Calculations on hexagonal SrAuAs in P6̄m2 with DFT (r2SCAN) yield a heat of formation of -1.06 eV per atom.
Calculations on monoclinic Na₂LaBiS₄ in P2/m with OFR2 yield an atomic volume of 23.9 Å^3/atom.
With MACE-MPA-0 (machine-learned potential), we obtain for rhombohedral Zn₂Ga₂O₅ in R3m (+3% biaxial strain in the (10-10) plane) (remark: without LO-TO splitting) a maximum zone-center phonon frequency (no LO-TO splitting) of 628 cm^-1.
Calculations on triclinic ordered Si₀.₅Sn₀.₁₂₅Ge₀.₃₇₅ in P1 with hybrid DFT (HSE06) yield an atomic volume of 22.7 Å^3/atom.
Calculations on rhombohedral LaLuS₂ in R3̄m with HISS yield a calculated energy gap of 0.00 eV.
Calculations on monoclinic Ga₂AlSbAs₂ in Cm with DFT (r2SCAN) yield an effective mass of electrons of 0.07 m_0.
With r2SCAN+D3(BJ), we obtain for monoclinic SnO₂ (tin dioxide) in Cc a calculated energy gap of 2.82 eV. Experimentally, SnO2 (tetragonal) has a band gap of 3.6 eV (bulk value).
With hybrid DFT (HSE06), we obtain for cubic VCr₂ in Fd3̄m (remark: without LO-TO splitting) a maximum zone-center phonon frequency (no LO-TO splitting) of 476 cm^-1.
Calculations on tetragonal CaSn₂S₃ in I4/mmm with DFT (LDA) yield a c44 of 18.12 GPa, a VRH Poisson's ratio of 0.276, a longitudinal acoustic velocity (polycrystalline average) of 4.953 km s⁻¹, a speed of sound (shear waves, polycrystal) of 2.753 km s⁻¹ and a θ_D from elastic constants of 322.5 K.
Calculations on rhombohedral CaZn₃Se₃Te in R3m with vdW-DF3-opt2 yield an effective mass of electrons of 0.11 m_0.
With r2SCAN+D4, we obtain for trigonal LiSrCuF₆ in P312 (+1.5% uniaxial strain along [1-100]) a total magnetic moment per atom of 0.22 μB/atom.
With DFT (r2SCAN), we obtain for tetragonal ordered Mg₀.₅Cd₀.₅Se in I4₁/amd an atomic volume of 21.9 Å^3/atom.
With hybrid DFT (HSE06), we obtain for orthorhombic Ba₂ZnCd₃Ge₄ in C222 (on the lattice of Ba2MgCd3Ge4) (remark: doubtful) a DOS within ~0.2 eV of E_F of 0.243 states/eV per atom.
With DFT (r2SCAN), we obtain for Na2AuCuSe2 in C2/m a volumetric mass density of 5.073 g/cm^3, a ⟨d_NN⟩ of 2.527 Å, a lattice constant a of 14.04 Å, a b-axis lattice constant of 4.281 Å, a unit-cell edge length c of 5.060 Å and a cell angle beta (conventional cell) of 90.68 °.
With DFT (r2SCAN), we obtain for trigonal Ta₄CSb₂P in P3̄m1 a volumetric mass density of 12.14 g/cm^3, a ⟨d_NN⟩ of 2.471 Å, a lattice constant a of 3.517 Å, a unit-cell edge length c of 12.90 Å and an average distance from the Ta site to its 3 nearest neighbors of 2.335 Å.
Calculations on tetragonal Li₂TlI₃ in P4̄m2 (at 1 GPa) with DFT (r2SCAN) yield an atomic volume of 32.9 Å^3/atom.
Calculations on orthorhombic FeAl (iron monoaluminide) in Cmcm with DFT-PBEsol yield a heat of formation of -0.15 eV per atom. When FeAl (B2, Pm-3m) is measured, the formation enthalpy is -50 kJ/mol.
With DFT (r2SCAN), we obtain for tetragonal Pt₄Cu in I4/m a heat of formation of -0.09 eV per atom.
With DFT-PBEsol, we obtain for orthorhombic VNi₂ in Cmcm a heat of formation of -0.25 eV per atom.
With B3PW91, we obtain for tetragonal ordered Ba₀.₅Sr₀.₅Te in P4/mmm (at 3 GPa) a calculated E_g (direct) of 2.613 eV.
With DFT-PBEsol, we obtain for monoclinic MgV₂O₆ (magnesium metavanadate) in C2/m (remark: doubtful: this method may have relaxed the cell to another structure than the given one) an atomic volume of 13.2 Å^3/atom. Experiment gives it a volume of 11.28 Å³/atom (diffraction).
With DFT (r2SCAN), we obtain for trigonal In₈P₄As₃Sb in P3m1 (remark: without LO-TO splitting) a maximum zone-center phonon frequency (no LO-TO splitting) of 326 cm^-1.
With DFT-PBEsol, we obtain for trigonal PbRuTeO₆ in P312 (-2% biaxial strain in the (0001) plane) (remark: without LO-TO splitting) a maximum zone-center phonon frequency (no LO-TO splitting) of 639 cm^-1.
Calculations on hexagonal Cd₃Ag₃Al₂ in P6̄2m with DFT-PBEsol yield an atomic volume of 19.0 Å^3/atom.